Calculated properties

With vdW-DF-cx, we obtain for potassium nickel telluride (KNi$_{2}$Te$_{2}$) (space group #139) a computed energy gap of 0.00 eV. Calculations on lanthanum manganese cobalt phosphide (La$_{2}$MnCo$_{3}$P$_{4}$) (space group #115) (on the lattice of La2MnIr3P4) with HSE06 yield a computed energy gap of 0.00 eV. With r2SCAN, we obtain for SrCa7Ni4 (space group P1) a computed energy gap of 0.00 eV. With WC, we obtain for SiPd$_{2}$ (space group #139) (+1.12% shear strain between [100] and [001]) a computed energy gap of 0.00 eV. Measurements on unstrained SiPd2 (P-62m) find a band gap of 0 eV (a metal, no gap). With MN15-L, we obtain for perovskite-type Mn$_{4}$C (space group #221) (remark: doubtful) a computed energy gap of 0.00 eV. Calculations on lithium calcium silver chloride (LiCa$_{2}$AgCl$_{6}$) (space group #146) (at 1 GPa) with HSE06 yield a computed energy gap of 5.33 eV. Calculations on tin silicide (Sn$_{3}$Si$_{2}$) (space group #160) (+0.8% uniaxial strain along [11-20]) with N12 yield a computed energy gap of 0.00 eV. Calculations on 3R-MoSe2 (space group R3m) (-2% uniaxial strain along [0001]) with HLE17 yield a computed energy gap of 1.04 eV. In the lab, MoSe2 (R3m) shows an optical gap of 1.54 eV (nanostructure, 1 layer, photoluminescence).